## KAlSe2 (I4/mcm, no. 140), (001) in-plane biaxial strain of +1.2%
MACE-MPA-0 (machine-learned potential) results
volume: 28 Å³ per atom

## In2Te (Cmcm, no. 63), pressurized to 1 GPa
HLE17 results
density of states within about 0.2 eV of the Fermi level: 0.349 states/eV per atom

## HfFeRhAl (F-43m)
DFT (PBEsol) results
lowest optical phonon at the zone centre (negative if imaginary): 196.8 cm⁻¹

## BaTiP2 (R-3m, no. 166)
r2SCAN+SOC results
volume: 23 Å³ per atom

## FeZnPb2O6 (R3, no. 146), -1.5% [0001] uniaxial strain
PET-OMat-S (machine-learned potential) results
volume: 13 Å³ per atom

## AlNiO3 (R3c, no. 161), cell parameters taken from TiNiO3
DFT (PBEsol) results
transverse speed of sound in a polycrystal: 4.107 km/s
elastic Debye temperature: 634.7 K

## NaPdAu3C6N6 (P312, no. 149)
DFT-LDA results
remark: doubtful: the average over energy may be far from the value at the Fermi level itself, and can even change the other way
density of states within about 0.4 eV of the Fermi level: 0.332 states/eV per atom

## Hf3Sb4 (I4/mmm)
vdW-DF2 results
density of states within about 0.2 eV of the Fermi level: 0.505 states/eV per atom

## SnGe4Te5 (C2/m)
SevenNet-l3i5 (machine-learned potential) results
lowest optical phonon at the zone centre (negative if imaginary): -74.52 cm⁻¹

## Ti2Ni4ZnAl (P-3m1, no. 164)
r2SCAN meta-GGA results
lattice constant a: 3.991 Å
lattice constant c: 7.536 Å
density: 6.754 g/cm³
mean distance to the nearest neighbour: 2.431 Å
shortest distance from Zn to its first shell of neighbours: 2.398 Å
longest distance from Zn to its first shell of neighbours: 2.398 Å

## SrPbMgH6 (P3m1, no. 156), cell parameters taken from BaSrMgH6
PET-MAD-S 1.6 (machine-learned potential) results
bulk modulus: 24 GPa

## CoNi3Ge2 (P4mm, no. 99), (001) in-plane biaxial strain of +2.4%
LAK results
density of states within about 0.2 eV of the Fermi level: 0.737 states/eV per atom
energy relative to the unstrained cell: 10.30 meV/atom
mean in-plane stress, positive in tension: 5.378 GPa

## C5H10N10O2 (P-1, no. 2), pressurized to 2 GPa
HSE06+D3 results
calculated band gap: 4.6 eV

## Sn3S2Se2Te2 (P3m1), P3m1 order with 0% unlike pairs
r2SCAN-L results
density of states within about 0.4 eV of the Fermi level: 0.219 states/eV per atom

## manganese telluride (MnTe) (P6_3/mmc, no. 194)
r2SCAN meta-GGA results
net moment: 0.0 μB per atom

## Li4UO5 (I4/m), +2.25% biaxial strain in the (001) plane
DFT (PBEsol) results
energy relative to the unstrained cell: 4.451 meV/atom
mean in-plane stress, positive in tension: 2.995 GPa

## AgCu2MnSe4 (Fmm2, no. 42)
PBEsol+DMFT results
largest lasting moment of a d shell in the paramagnet: 3.483 μB
largest instantaneous moment of a d shell: 3.716 μB

## Mn6Te5S (R32)
DFT (PBEsol) results
remark: not the ground state
net moment: 1.8 μB per atom

## Fe3CoPtNi7 (Pmmm, no. 47)
HSE12s results
density of states within about 0.4 eV of the Fermi level: 0.234 states/eV per atom
spin polarisation near the Fermi level: -26.02 %
largest spin moment on one atom: 3.551 μB

## MgAu2Ga (Fm-3m, no. 225)
r2SCAN meta-GGA results
volume: 17 Å³ per atom
lab value: MgAu2Ga (P63/mmc): volume = 17.91 Å³/atom (297 K, diffraction)

## TiPt4Cu (F-43m)
EAM (force field) results
bulk modulus: 157 GPa

## YOCl (R-3m)
r2SCAN+D3(BJ) results
mean electron mass: 1.26 electron masses

## Pb5CdSeTe5 (P3m1), -1.6% biaxial strain in the (0001) plane
SCAN+rVV10 results
mean electron mass: 0.18 electron masses

## C6H8O2 (C2/c, no. 15), pressurized to 2 GPa
r2SCAN+rVV10 results
volume: 8 Å³ per atom
lab value: C6H8O2 (C2/c) at ambient pressure: volume = 9.31 Å³/atom (150 K, diffraction)

## PrAg2In (Fm-3m)
DFT (PBEsol) results
remark: not the ground state
lattice constant a: 7.013 Å
density: 9.080 g/cm³
mean distance to the nearest neighbour: 3.037 Å
lab value: a = 7.075 Å (diffraction)

## LaCoIn5 (P4/mmm, no. 123)
HSE06 hybrid DFT results
density of states within about 0.2 eV of the Fermi level: 0.302 states/eV per atom

## ordered HgS0.2Se0.2Te0.6 (R3m, no. 160), (0001) in-plane biaxial strain of -1.6%
Stillinger-Weber (force field) results
volume: 30 Å³ per atom

## MnRhTe (F-43m, no. 216)
SOGGA results
bulk modulus: 135 GPa

## Ru7Ge4 (Imm2)
MACE-MPA-0 (machine-learned potential) results
shear modulus (Hill average): 70.58 GPa
Young's modulus (Hill average): 189.1 GPa
Poisson's ratio (Hill average): 0.340
longitudinal speed of sound in a polycrystal: 5.295 km/s
transverse speed of sound in a polycrystal: 2.607 km/s
elastic Debye temperature: 357.3 K

## Sc6HfGeN (F-43m)
DFT (PBEsol) results
energy of formation: -0.6 eV per atom

## LaZrNO2 (I2_12_12_1, no. 24)
DFT (PBEsol) results
volume: 14 Å³ per atom

## MnPdP (P4/nmm, no. 129), cell parameters taken from MnNiP
DFT (PBEsol) results
mean distance to the nearest neighbour: 2.139 Å
mean distance from the Pd site to its 8 nearest neighbours: 2.372 Å